DFT results

* Y₂TaNbO₈ (space group P1): DFT-PBE atomic volume 12.2 Å³/atom
* rock-salt TaC (space group Fm-3m): DFT-PBEsol atomic volume 10.9 Å³/atom [experiment: volume = 11.04 Å³/atom (diffraction)]
* CdAlGaS₄ (space group C2): SevenNet-0 (machine-learned potential) atomic volume 23.5 Å³/atom
* GeHf₃Si₂N₈ (space group Pm): DFT-PBEsol atomic volume 13.8 Å³/atom
* calcite-type CdCO₃: MACE-MPA-0 (machine-learned potential) atomic volume 12.0 Å³/atom [experiment: volume = 11.39 Å³/atom (diffraction)]
* MoSeTe (space group P6₃mc): DFT (LDA) atomic volume 21.4 Å³/atom
* TiMoN₂ (space group P3̄m1): DFT-PBEsol atomic volume 9.6 Å³/atom
* PdPtGeSi (space group Pmn2₁): DFT-PBEsol atomic volume 15.4 Å³/atom
* PtCuAl (space group Ima2): DFT-PBE atomic volume 14.2 Å³/atom
* CrB-type YbSi (space group Cmcm): PET-OMat-S (machine-learned potential) atomic volume 20.6 Å³/atom
* cubic CsPbI₃: BLYP+D3 atomic volume 50.8 Å³/atom [experiment: CsPbI3 (Pnma): volume = 47.46 Å³/atom (295 K, diffraction)]
* MgPb₃O₄ (space group I4mm): rev-vdW-DF2 atomic volume 19.5 Å³/atom
* Nb₃CN₂ (space group P6₃22): AM05 atomic volume 10.7 Å³/atom
* BaAu₅ (space group P6/mmm): PET-OMat-S (machine-learned potential) atomic volume 23.0 Å³/atom [experiment: volume = 21.23 Å³/atom (diffraction)]
* Al₃As₂P (space group Cmc2₁): GFN1-xTB (tight binding) atomic volume 21.5 Å³/atom
* Pd₄S (space group P4̄2₁c): DFT (r2SCAN) atomic volume 14.9 Å³/atom
* PdNb₂S₃Se₃ (space group Cm): r²SCAN+D3(BJ) atomic volume 20.5 Å³/atom
* CdBrCl (space group Cm): PBE+D3(BJ) atomic volume 27.3 Å³/atom
* Ca₂MgPtPd (space group Imm2): DFT-PBE atomic volume 22.8 Å³/atom
* CoPdNi (space group I4mm): PET-OMat-S (machine-learned potential) atomic volume 12.4 Å³/atom
* Li₆CdBr₈ (space group Fm3̄m): DFT-PBEsol atomic volume 21.7 Å³/atom
* Co₃Pd₄ (space group C2/m): EAM (force field) atomic volume 13.4 Å³/atom
* AgAl3 (space group C2/m): EAM (force field) atomic volume 16.7 Å³/atom
* CuSnO₂ (space group P4mm): PBE+D3(BJ) atomic volume 15.2 Å³/atom
* AuCuInSn (space group P3m1): DFT-PBEsol atomic volume 20.0 Å³/atom
* Mo₂SSe₃ (space group C2/m): PBE+D3(BJ) atomic volume 19.1 Å³/atom
* MgNiO2 (space group R-3m): rigid-ion Morse (force field) atomic volume 9.4 Å³/atom
* LuScY₂O₆ (space group Cm): DFT (r2SCAN) atomic volume 14.1 Å³/atom
* RuIr (space group R3̄m): DFT-PBEsol atomic volume 13.7 Å³/atom
* ZrWTe₈ (space group P422): DFT-PBEsol atomic volume 28.9 Å³/atom
* InAlO₃ (space group R3c): RPBE+D3 atomic volume 10.6 Å³/atom
* Ta6CN2 (space group P312): MACE-MPA-0 (machine-learned potential) atomic volume 13.7 Å³/atom